- Gd<sub>3</sub>O<sub>4</sub>Br in Cmcm, orthorhombic: PBE+U mean atomic volume 18.6 Å^3/atom
- Sn<sub>8</sub>C<sub>7</sub>Ge in P3m1, trigonal: rev-vdW-DF2 mean atomic volume 17.6 Å^3/atom
- ordered Ge<sub>0.5</sub>Si<sub>2.5</sub>N<sub>4</sub> in Pm, monoclinic, -2% equibiaxial strain in (001): GGA-PBEsol mean atomic volume 10.5 Å^3/atom
- rock-salt SnTe in Fm-3m, +2% biaxial strain in the (110) plane: revPBE mean atomic volume 34.6 Å^3/atom; vs lab value: unstrained SnTe (Fm-3m): volume 31.45 Å³/atom (diffraction)
- TiVCN in R3m, rhombohedral, -1.2% strain applied along the [0001] axis: r²SCAN mean atomic volume 9.2 Å^3/atom
- BiLiO<sub>3</sub> in R-3, rhombohedral: revTPSS mean atomic volume 12.6 Å^3/atom
- Zn4SSeTe2 in P-42m: GGA-PBEsol mean atomic volume 24.2 Å^3/atom
- InB<sub>2</sub>As<sub>2</sub>P in P3m1, trigonal: PET-OMat-S (machine-learned potential) mean atomic volume 17.6 Å^3/atom
- 2H-WSe<sub>2</sub>, -1% equibiaxial strain in (0001): rVV10 mean atomic volume 21.0 Å^3/atom; vs lab value: unstrained WSe2 (P63/mmc): volume 20.15 Å³/atom (diffraction)
- Sn<sub>6</sub>Cu<sub>5</sub>Co in P-3m1, trigonal, -2% strain applied along the [1-100] axis: PET-OMat-S (machine-learned potential) mean atomic volume 18.8 Å^3/atom
- VTaO<sub>5</sub> in P2<sub>1</sub>/m, monoclinic, +0.5% strain applied along the [100] axis: PET-OMat-S (machine-learned potential) mean atomic volume 13.4 Å^3/atom; vs lab value: unstrained VTaO5 (Pnma): volume 16.19 Å³/atom (diffraction)
- AlInTe<sub>3</sub> in P6<sub>3</sub>/mmc, hexagonal, external pressure of 6 GPa: PET-OMat-S (machine-learned potential) mean atomic volume 29.0 Å^3/atom
- GaIn<sub>2</sub>ScO<sub>6</sub> in R3, rhombohedral: MACE-MPA-0 (machine-learned potential) mean atomic volume 12.1 Å^3/atom
- WNa<sub>2</sub>Se<sub>4</sub> in Fd-3m, cubic: GGA-PBE mean atomic volume 28.9 Å^3/atom
- W<sub>2</sub>GaCuO<sub>8</sub> in P2, monoclinic: MACE-MPA-0 (machine-learned potential) mean atomic volume 11.4 Å^3/atom
- Ag<sub>4</sub>SrAsSb in R3m, rhombohedral: PET-OMAD-S (machine-learned potential) mean atomic volume 21.2 Å^3/atom